Calculated properties

We ran HSE on Mg3 S1 Se2 (space group Cmc2_1, #36) and found that its calculated least direct gap is 3.85 eV, its calculated band gap with spin-orbit coupling is 3.77 eV, its density is 2.90 g/cm³ and its energy above competing phases is 7 meV/atom.

When weberite-type La3TaO7 (space group Cmcm, #63) is calculated with r²SCANh, the calculated least direct gap is 4.98 eV, the calculated band gap with spin-orbit coupling is 4.83 eV, the density is 7.17 g/cm³ and the energy above competing phases is -53 meV/atom. In the lab, it shows a band gap of 4.6 eV (orthorhombic weberite).

We ran GGA-PBEsol on Pr1 Sb1 Te1 (space group P4/nmm, #129) and found that its energy to lift an f electron into the empty bands, in the Hubbard-I limit is 4.5 eV.

We ran Boltzmann equation in r²SCAN on defect chalcopyrite ZnIn2Se4 and found that its share of the lattice thermal conductivity that is tunnelling between modes at 300 K by the Boltzmann equation in r2SCAN is 1.20 %, its ratio of the best direction's lattice thermal conductivity to the worst's at 300 K by the Boltzmann equation in r2SCAN is 1.18, its lattice thermal conductivity in its worst direction at 300 K by the Boltzmann equation in r2SCAN is 4.79 W/(m K), its mean width of the phonons, as a share of their frequency, at 300 K by the Boltzmann equation in r2SCAN is 0.87 %, its mean lattice thermal conductivity at 300 K by the Boltzmann equation in r2SCAN is 5.07 W/(m K) and its mean lattice thermal conductivity in r2SCAN at 300 K in grains of 20 nm is 1.42 W/(m K).

When ordered Hf0.5Zr0.5Pt3 (space group P4/mmm, #123) is calculated with r²SCAN, the formation energy is -1.12 eV/atom.

When Ge2 In1 Te3 (space group Immm, #71) is calculated with r²SCAN, the width of the hyperbolic range of photon energy is 0.00 eV, the chroma C* is 3, the lightness L* is 87.5, the redness a* is 3, the yellowness b* is -2 and the least plasma energy over polarisations is 3.80 eV.

We ran r²SCAN+rVV10 on Ge4 Te1 Th5 (space group Immm, #71) and found that its net magnetic moment is 0.00 μB/atom.

We ran r²SCAN on the (110) surface of AuCu3-type ScIn3 (space group Pm-3m) and found that its surface energy is 0.76 J/m2.

We ran r²SCAN on BaAg2As2 (space group I4/mmm) and found that its volume is 23.6 Å³/atom. When BaAg2As2 (I4/mmm) is measured, the volume is 23.02 Å³/atom (295 K, diffraction).

We ran r²SCAN on Ru1 Sc2 Zn3 (space group R-3m, #166) and found that its London penetration depth without defects in r2SCAN, with any correction for spin-orbit coupling is 51 nm, its coherence length without defects in r2SCAN, with any correction for spin-orbit coupling is 1082 nm, its product of λ and the phonons' mean square energy in r2SCAN, with any correction for spin-orbit coupling is 134 meV² and its logarithmic mean energy of the phonons that couple in r2SCAN, with any correction for spin-orbit coupling is 15.5 meV.

When Ga1 Hg1 Sb1 Te1 (space group R3m, #160) is calculated with Meep, on r²SCAN+rVV10, the wire-grid extinction ratio at 365 nm is 39.8 dB and the wire-grid transmittance at 365 nm is 62 %.

When calcite-type CrBO3 is calculated with r²SCAN, the bulk modulus is 215 GPa.

We ran the RPA on the volume (on r²SCAN's orbitals) on Ag1 Al1 Te2 (space group I-42d, #122) and found that its volume by the RPA is 30.49 Å³ per atom. Measurements on Ag1 Al1 Te2 (I-42d) find a volume of 29.31 Å³/atom (diffraction).

We ran r²SCAN on O6 Pb1 Sr1 Ti2 (space group P4/mmm, #123) and found that its net magnetic moment is 0.00 μB/atom.

We ran r²SCAN on Mo7 Ti1(113) surface (space group P4/mmm, #123) and found that its surface energy is 3.19 J/m2.

We ran HSE on Cd3Ti2O7 (space group Cmc21) and found that its net magnetic moment is 0.00 μB/atom.

When defect chalcopyrite ZnGa2S4 (temperature: 300, grain: 20, mass of: S, mass: 67.0) is calculated with Boltzmann equation in the hybrid HSE06, with S's mass set to 67, the mean lattice thermal conductivity in grains of 20 nm at 300 K by the Boltzmann equation in HSE06, with one element's mass changed is 2.43 W/(m K).

When C3 Ir1 N3 Sr3 (space group P6_3/m, #176) is calculated with perturbation theory (r²SCAN), the electronic permittivity, as AMSET was given it is 5.1.

We ran r²SCAN on N1 Ti3 Zn1 (space group Cmcm, #63) and found that its bulk modulus is 160 GPa.

We ran r²SCAN+rVV10 on Cd2 Na7(20-23) surface (space group P-3m1, #164) and found that its work function is 2.71 eV.

We ran r²SCAN on Hf1 Sb1 (space group Cmcm, #63) and found that its formation energy is -0.62 eV/atom.

We ran GGA-PBEsol on Ho2Re2C3 (space group C2/m) (remark: 4f levels left out) and found that its calculated band gap is 0.00 eV.

When Al11 Tc4(012) surface (space group P-1, #2) is calculated with r²SCAN, the surface energy is 1.97 J/m2.

When Mg2 Ru1 Sn1 (space group F-43m, #216) is calculated with r²SCAN, the density is 6.41 g/cm³, the energy above competing phases is 160 meV/atom, the cohesive energy is 3.29 eV/atom and the states at Fermi level is 0.60 per eV per atom.

We ran r²SCAN on Rb2Ca2Be3F12 (space group P213) and found that its calculated band gap is 7.78 eV.

We ran r²SCAN on ZrNi2Zn3 (space group Imm2) (spin-orbit: if heavy) and found that its resistivity at 300 K of a square wire 8 nm wide in r2SCAN, with any correction for spin-orbit coupling is 55.6 μΩ cm.

We ran r²SCAN with independent particles and HSE06's gap, at long wavelengths on Ag2 As1 K1 O4 (space group I-42m, #121) (gap: HSE06, wavelength: 589, thickness: 500) and found that its long-wave refractive index by independent particles is 1.875 and its long-wave birefringence by independent particles is 0.032.

When N2 Zn1 Zr1 (space group Pna2_1, #33) (temperature: 300, grain: 20) is calculated with Boltzmann equation in r²SCAN, the mean lattice thermal conductivity at 300 K by the Boltzmann equation in r2SCAN is 14.66 W/(m K), the lattice thermal conductivity in its worst direction at 300 K by the Boltzmann equation in r2SCAN is 13.18 W/(m K), the ratio of the best direction's lattice thermal conductivity to the worst's at 300 K by the Boltzmann equation in r2SCAN is 1.24, the mean width of the phonons, as a share of their frequency, at 300 K by the Boltzmann equation in r2SCAN is 1.30 %, the share of the lattice thermal conductivity that is tunnelling between modes at 300 K by the Boltzmann equation in r2SCAN is 2.00 % and the mean lattice thermal conductivity in r2SCAN at 300 K in grains of 20 nm is 4.75 W/(m K).

When Au1 La1 O2 (space group R-3m, #166) is calculated with r²SCAN, the formation energy is -2.37 eV/atom.

We ran r²SCAN+U on Ca1 Cu3 O12 Sn4 (space group Im-3, #204) and found that its calculated least direct gap is 2.21 eV and its calculated band gap with spin-orbit coupling is 2.21 eV.

When the (10-12) surface of Hf2Pd3Zn (space group P-3m1) is calculated with r²SCAN, the surface energy is 1.48 J/m2.

When ordered CdSe0.5S0.5 (space group P3m1, #156) is calculated with r²SCAN+rVV10, the lattice thermal conductivity in its best direction at 300 K by the Boltzmann equation in r2SCAN is 6.53 W/(m K).